Simulation summary

As measured, LaGaO3 (Pnma) has a bulk modulus of 172 GPa (isothermal equation of state from diffraction to 2.2 GPa). According to DFT-PBEsol, LaGaO3 [#12] has a compression modulus of 124 GPa.

According to HSE06@PBE, KLaSiS4 [#11] has a calculated direct band gap of 3.846 eV.